Compound & Symmetry & observed & Functional & Volume [Å³/atom] \\
\hline
scheelite-type lutetium orthovanadate & I4$_{1}$/a & LuVO4 (I41/amd): volume 12.80 Å³/atom (298 K, diffraction) & r2SCAN+D3(BJ)-ATM & 11.2 \\